Computed values

Q: What does revPBE give for a (11-20) slab of trigonal B2NP (P3m1) (d_slab = 4.3 Å)?
A: The valence band maximum below the vacuum level is 5.22 eV.

Q: What does DFT (LDA) give for a 2D slab of monoclinic BiSbSeTe2 (C2/m) (number of layers: 3)?
A: The valence band maximum below the vacuum level is 5.12 eV.

Q: What does DFT-PBE give for Mn on the Ir site (next to 4 Co and 8 Ir) in tetragonal IrCo (P4/nmm) (Mn doping level: 25%) (remark: doubtful)?
A: The ⟨d⟩ from the doped site to its 12 NNs is 2.617 Å and the change in cell volume per atom is -2.215 %.

Task: estimate the DFT-PBEsol result for tetragonal Al2InAs3 (I-4m2).
Answer: V/N 24.5 Å³/atom

Q: What does DFT-r2SCAN give for a neutral Ti-on-Zr antisite in orthorhombic ordered Zr0.5Ti0.5Si2 (F222) (relative to the pure elements, supercell of 36 atoms)?
A: The energy of formation is -0.07 eV.

Q: What does DFT-PBEsol give for a (10-10) slab of trigonal Sc2YN3 (P-3m1) (d_slab = 8.5 Å)?
A: The mean distance to the closest neighbouring atom is 2.090 Å, the geometric slab thickness excluding atomic radii is 6.951 Å and the smallest interatomic separation is 1.979 Å.

Q: What does DFT-PBE give for the (001) surface of BaPtSi (P213) (6.6 Å film) (remark: doubtful: it includes the strain energy of another functional's geometry)?
A: The surface formation energy is 0.96 J/m2.

Q: What does r²SCAN+D3(BJ) give for a sheet of Sn3Se4S2 (P-1) (1 layer) (remark: doubtful)?
A: The average electron effective mass is 0.34 m_0.

Q: What does PET-MAD-S 1.6 (machine-learned potential) give for orthorhombic AlAuPt10As2 (Pmmm)?
A: The B_0 is 189 GPa.

Q: What does DFT-PBE give for the (11-20) surface of Mg2ZnSTe2 (P3m1) (6.5 Å film)?
A: The electron affinity (EA) is 3.60 eV.

Task: estimate the PBEsol+D3(BJ) result for a (110) film of AlAs (about 14 Å thick, with Sb for the outermost As).
Answer: valence band maximum below the vacuum level 4.74 eV

In the lab, PdCu (Pm-3m) shows a volume of 13.34 Å³/atom (diffraction).
Task: estimate the DFT (LDA) result for B2 PdCu (Pm-3m).
Answer: V/N 12.5 Å³/atom

Q: What does PET-MAD-S 1.6 (machine-learned potential) give for the (001) surface of monoclinic CuF2 (P21/c) (9.4 Å film)?
A: The surface formation energy is 0.84 J/m2.

Q: What does DFT-PBE give for a (100) slab of orthorhombic LiAgS (Cmcm) (d_slab = 9.0 Å)?
A: The valence band maximum below the vacuum level is 5.32 eV.

Task: estimate the DFT-PBEsol result for the (110) surface of zinc-blende AlP (F-43m) (5.8 Å film).
Answer: surface formation energy 1.06 J/m2

Q: What does DFT-HSE06 give for a 2D slab of monoclinic ordered Sn0.5Ge0.5S0.25Se0.75 (Pm) (number of layers: 2) (remark: doubtful: the step to a band edge, which was taken from another method's bands, may not hold here)?
A: The valence band maximum below the vacuum level is 3.65 eV.

Task: estimate the DFT-PBE result for a (110) slab of cubic AlFe (Pm-3m) (d_slab = 4.0 Å).
Answer: net magnetization 1.03 μ_B/atom

Task: estimate the DFT-PBEsol result for monoclinic Ti4Zr3N7 (C2/m).
Answer: density of electronic states g(E) within roughly 0.4 eV on either side of the Fermi level 0.406 states/eV per atom

Q: What does DFT (LDA) give for a neutral Li interstitial in CuPt-type In0.5Ga0.5P (relative to the pure elements, supercell of 28 atoms) (remark: doubtful: it includes the strain energy of another functional's geometry)?
A: The energy of formation is -0.25 eV.

Task: estimate the optB88-vdW result for the (0001) surface of Nb3Te4 (P63/m) (5.5 Å film).
Answer: work function Φ 4.70 eV

Q: What does DFT (LDA) give for the (001) surface of monoclinic LaTaO4 (P21/c) (3.8 Å film)?
A: The electron affinity (EA) is 1.93 eV.

Q: What does DFT (LDA) give for the (110) surface of Na2S (Fm-3m) (11.3 Å film)?
A: The valence band maximum below the vacuum level is 4.79 eV.

Task: estimate the PBE+D3 result for a (11-20) slab of trigonal AlGa2P2As (P3m1) (d_slab = 5.9 Å) (remark: doubtful: it includes the strain energy of another functional's geometry).
Answer: surface formation energy 0.98 J/m2

Q: What does DFT-PBE give for a neutral Si-on-Ti antisite (site 2 of 3) in orthorhombic Ti3TaSi4 (Pmmm) (cell size N_atoms = 32)?
A: The density of electronic states g(E) within roughly 0.4 eV on either side of the Fermi level is 0.577 states/eV per atom.